Simulation summary

AuBa₂Se (Cmcm, no. 63) was studied in PET-OMAD-S (machine-learned potential), where its formation energy equals -1.29 eV per atom. A Sc dopant on a Cu site (Sc_Cu) in T′-phase CuLa₂O₄ (1 in 5) was studied in PBEsol+DMFT, where its largest lasting moment of a d shell in the paramagnet equals 0.097 μB and its largest instantaneous moment of a d shell equals 0.620 μB. Within PBEsol, Sr₂GeSe₄ (Ama2, no. 40) is found to have a computed widest gap near the Fermi level of 1.661 eV and a computed gap between filled and empty levels of 1.661 eV. Experimentally, it has a band gap of 2.0 eV (optical). Within r2SCAN, Al₄CuMn₃ (P4/mmm, no. 123) is found to have a density of states within about 0.4 eV of the Fermi level of 0.427 states/eV per atom, a spin polarisation near the Fermi level of -22.32 % and a largest spin moment on one atom of 2.991 μB.